Formula & Space group & experiment & Theory & Result \\
\hline
MnSrSi₂O₆ & I4/m, no. 87 & - & r2SCAN+U & average volume per atom 13.9 Å3/atom \\
LaMg₃InAs₄ (lanthanum magnesium indium arsenide) & P3m1, no. 156 & - & r2SCAN+rVV10 & enthalpy of formation -0.90 eV atom⁻¹ \\
CaAgSi (calcium silver silicide) & Imm2, no. 44 & - & r2SCAN & enthalpy of formation -0.44 eV atom⁻¹ \\
Ca2Os2O7 & P3121 & Ca2Os2O7 (Imma): volume = 12.22 Å³/atom (diffraction) & r2SCAN & average volume per atom 12.2 Å3/atom \\
AuSbO₃ & P-1, no. 2 & - & a learned potential, on a structure that the potential relaxed and DFT didn't & V_MLIP (MLIP-relaxed geometry, not DFT-relaxed) 12.56 Å3/atom; formation energy from a machine-learning potential on its own relaxed structure without DFT relaxation -0.903 eV atom⁻¹; machine-learned force field energy above the hull of competing phases (MLFF-optimised geometry, not optimised by DFT) 166 meV per atom \\
Ni9Cu3Ge10Si2 & Pm & - & r2SCAN+rVV10 & mass per unit volume 7.69 g/cm³; energy relative to competing phases 59 meV per atom; E_coh per atom 4.65 eV atom⁻¹; total DOS at the Fermi energy 0.33 per eV per atom \\
PdTe2 & Fd-3m & PdTe2 (CdI2 type, P-3m1): density = 8.29 g/cm³ (polycrystal) & r2SCAN & mass per unit volume 7.00 g/cm³; energy relative to competing phases 55 meV per atom; E_coh per atom 3.16 eV atom⁻¹; total DOS at the Fermi energy 0.44 per eV per atom \\
Co3O2(TeO3) & P-1 & - & r2SCAN+U+rVV10 & volume magnetization μ_0M 0.00 T; energetic preference for ferromagnetism over the lowest-lying alternative ordering -44 meV per magnetic atom \\